[WC] SnSi5 (space group Imm2), (010) surface, 5.9 Å film, hydrogen-capped: ionization potential = 4.27 eV
[SCAN] Rb3As (rubidium arsenide) (space group P63/mmc, No. 194), Ge-for-As substitution, 1 in 6 (remark: doubtful: it includes the strain energy of another functional's geometry): substitution energy = 2.22 eV
[DFT-r2SCAN] ScInO3 (space group R-3, No. 148), neutral vacancy on the Sc sublattice, 40-atom cell: net spin moment of the cell = 2.999 μB, largest spin moment on one atom = 0.580 μB
[DFT-r2SCAN] SnSi6Ge7 (space group R3, No. 146), Bi-for-Ge substitution (site 3 of 3), 1 in 21 (remark: doubtful: it includes the strain energy of another functional's geometry): substitution energy = 1.80 eV
[MACE-MPA-0 (machine-learned potential)] ZrTaNbMo3C6 (space group Pm, No. 6): highest zone-centre vibration of the computed cell = 666.2 cm⁻¹
[DFT-PBE] Ga2SeS, neutral S-on-Se antisite in a sheet, 36-atom cell, from the pure elements: formation energy = -0.18 eV
[DFT-HSE06] YGa2N3 (space group P3m1, No. 156), neutral N interstitial, 24-atom cell: calculated widest gap near the Fermi level = 1.435 eV, calculated gap between filled and empty levels = 1.435 eV, net spin moment of the cell = 1 μB, largest spin moment on one atom = 0.308 μB
[DFT-r2SCAN] GeSi2N4 (space group P21/m, No. 11), neutral N interstitial, 28-atom cell: net spin moment of the cell = 1 μB, largest spin moment on one atom = 0.588 μB
[r2SCAN+D3(BJ)-ATM] Al2O3 (alumina) (space group R3m, No. 160), neutral vacancy on the Al sublattice (5-fold site), 35-atom cell: calculated widest gap near the Fermi level = 4.258 eV, calculated gap between filled and empty levels = 0.000 eV [measured: undoped Al2O3 (hR10, R-3c): band gap 8.7 eV (ceramic, >99% purity)]
[DFT-PBE] γ-tellurium dioxide(0 1 0) slab, 5.1 Å film: surface energy = 0.29 J/m2
[DFT-PBEsol] BaAgAs (space group P63/mmc), (11-20) surface, 4.6 Å film: surface energy = 0.76 J/m2
[EAM (force field)] Pt2Cu3 (space group R-3m): lowest optical phonon at the zone centre (negative if imaginary) = 50.96 cm⁻¹
[PW91] ScAsSeTe2, atomically thin sheet (remark: doubtful): electron affinity = 5.16 eV
[DFT-HSE06] TaNbSb2(0 1 0) slab (space group Imm2, No. 44), 9.3 Å film: calculated band gap = 0.00 eV
[DFT-PBEsol] Hf3ZrS2Se4Te2, atomically thin sheet: formation energy = -1.25 eV/atom
[SevenNet-0 (machine-learned potential)] TaAs (tantalum arsenide) (space group I41md, No. 109), Ge-for-As substitution, 1 in 18: substitution energy = 0.34 eV
[DFT-HSE06] MgZnO2 (space group R3m), (11-20) surface, 9.7 Å film: calculated smallest direct gap = 3.621 eV [measured: MgZnO2 (alloy, P63mc): band gap 4.5 eV (film)]
[MACE-MPA-0 (machine-learned potential)] InGaO3 (space group R32): volume = 11.6 Å³/atom [measured: InGaO3 (P63/mmc): volume 11.42 Å³/atom (diffraction)]
[DFT-PBE] LaH3 (lanthanum trihydride) (space group Fm-3m, No. 225), (1 1 0) face, 11.8 Å film: surface energy = 0.69 J/m2
[HSE06@PBE] CdZnSe2(11-20) slab (space group P3m1, No. 156), 4.1 Å film: calculated band gap = 3.30 eV [measured: bulk CdZnSe2 (alloy, F-43m): band gap 2.1 eV (experimental value quoted from Adachi's 2009 compilation)]
[DFT-PBE] ferrite (iron): volume = 11.5 Å³/atom [measured: volume 11.70 Å³/atom (8 K, diffraction)]
[RPBE+D3] In3P2Sb(1 0 0) slab (space group Imm2, No. 44), 8.6 Å film: ionization potential = 4.89 eV
[PET-MAD-S 1.6 (machine-learned potential)] Ca12N4AsP3 (space group Pm): bulk modulus = 64 GPa
[PET-OMAD-S (machine-learned potential)] In4GaAs4Sb(11-20) slab (space group R3m, No. 160), 8.6 Å film: surface energy = 0.52 J/m2
[DFT-PBEsol] α-GeTe (space group R3m), (11-20) surface, 8.3 Å film: surface energy = 0.32 J/m2
[DFT-PBEsol] Mn2PdNi (space group P4/mmm, No. 123): calculated band gap = 0.00 eV
[PBE0] CsTlMg2Cl6 (space group P-6m2, No. 187): calculated band gap = 6.55 eV
[DFT-PBEsol] Li3LaCSe(11-20) slab (space group P3m1, No. 156), 4.0 Å film: ionization potential = 2.97 eV
[PET-MAD-S 1.6 (machine-learned potential)] Cd3ZnSeSTe2 (space group Cm, No. 8): bulk modulus = 47 GPa
[DFT-HSE06] CaBe2As2 (space group P-3m1, No. 164): calculated widest gap near the Fermi level = 1.287 eV, calculated gap between filled and empty levels = 1.287 eV
[RPBE] Pb2SnSe3(11-20) slab (space group P-3m1, No. 164), 10.7 Å film (remark: doubtful: it includes the strain energy of another functional's geometry): surface energy = 0.26 J/m2
[DFT-PBE] RbAu3O2 (space group P-3m1, No. 164): lattice constant a = 6.126 Å, lattice constant c = 4.959 Å